| Compound | Space group | Method | Result | expt. |
|---|---|---|---|---|
| A15 Mo3Os | Pm-3n | r²SCAN, at 300 K with vibrations | V(300 K) from r2SCAN with phonon contributions 15.44 A^3/atom | volume 15.33 Å³/atom (diffraction) |
| Sr2Cu2ZnO2S2 | I4/mmm | PBEsol | volume per atom 15.3 A^3/atom | - |
| orthorhombic Cd<sub>2</sub>Au<sub>3</sub>Ba(2 0 1) surface | No. 63 | r2SCAN | E<sub>vac</sub> − E<sub>F</sub> 3.44 eV | - |
| orthorhombic ZnSiAsP | No. 24 | r2SCAN | optical dielectric constant calculated with r2SCAN 10.18 | - |